* MgGaAlSe2Te2 (C2): r2SCAN+rVV10 average volume per atom 28.5 Å3/atom
* KAgC2 (P4/mmm): PBEsol average volume per atom 23.5 Å3/atom
* BaCaBiTaO6 (R3): r2SCAN+D3(BJ) average volume per atom 14.9 Å3/atom
* YCuS2 (Cm): BLYP average volume per atom 22.0 Å3/atom [expt.: YCuS2 (Pnma): volume 21.06 Å³/atom (diffraction)]
* MgGeP2O8 (C2/m), +1% axial strain in the [001] direction: SevenNet-0+D3(BJ) (machine-learned potential) average volume per atom 10.6 Å3/atom
* LaAu2Zn2 (Fmmm): r2SCAN+D3(BJ)-ATM average volume per atom 20.6 Å3/atom
* Ca2LaSc (P4mm): rMS-RPBEl average volume per atom 38.1 Å3/atom
* YIrH6 (R-3m): PET-OMat-S (machine-learned potential) average volume per atom 8.4 Å3/atom
* NiAg2Cu3 (P2/m): r2SCAN+rVV10 average volume per atom 13.0 Å3/atom
* CaVB4 (P6/mmm): PBEsol average volume per atom 9.5 Å3/atom
* Ba2YAg5S6 (C2/m), +1% biaxial strain in the (010) plane: PET-MAD-S 1.6 (machine-learned potential) average volume per atom 23.6 Å3/atom
* Ca4BiS2I (I4/mmm): PET-OMat-S (machine-learned potential) average volume per atom 29.2 Å3/atom
* Hg3S2Se (P31m): r2SCAN average volume per atom 27.2 Å3/atom
* TaZrC2 (Pmmn): PBEsol average volume per atom 11.8 Å3/atom
* Ni5As (Cmmm): MACE-MPA-0 (machine-learned potential) average volume per atom 11.3 Å3/atom
* AlB4N5 (I-4), P = 4 GPa: PBEsol average volume per atom 6.6 Å3/atom
* Mo2RhNi (P4/mmm): LDA average volume per atom 13.3 Å3/atom
* Ni2AuGa (P4/mmm), (001) biaxial strain, ε = +2.4%: r2SCAN average volume per atom 13.1 Å3/atom
* B2NP (R3m): PBEsol average volume per atom 8.7 Å3/atom
* Pd2CuAl3 (P-3m1): PET-OMat-S (machine-learned potential) average volume per atom 14.1 Å3/atom
* Mo2RhAl (P4/mmm): PET-OMAD-S (machine-learned potential) average volume per atom 14.6 Å3/atom
* Al2BAs3 (P3m1), P = 3 GPa: PET-OMat-S (machine-learned potential) average volume per atom 19.7 Å3/atom
* Zr5Al (Cmmm): r2SCAN average volume per atom 21.8 Å3/atom
* cubic potassium hexahydridosilicate (Fm-3m): LDA average volume per atom 11.7 Å3/atom
* NaGaSnO4 (I-4): r2SCAN average volume per atom 15.9 Å3/atom
* La2Al3Si (Pmm2): PBEsol+D3(BJ) average volume per atom 22.6 Å3/atom
* AgNCO (P21/m), -4.5% axial strain in the [100] direction: PET-MAD-S 1.6+D3(BJ) (machine-learned potential) average volume per atom 13.7 Å3/atom [expt.: unstrained AgNCO (P21/m): volume 14.89 Å³/atom (diffraction)]
* TiTaV2Ge2 (P4mm): r2SCAN average volume per atom 15.0 Å3/atom
* ordered Hf0.5Zr0.5Zn (Fm-3m): LDA average volume per atom 16.7 Å3/atom
* ZrMo2N3 (R32): r2SCAN+D3(BJ)-ATM average volume per atom 10.5 Å3/atom
* HfZrNiSi3 (Amm2): r2SCAN average volume per atom 16.2 Å3/atom
* HfAuAl (P-6m2): WC average volume per atom 17.8 Å3/atom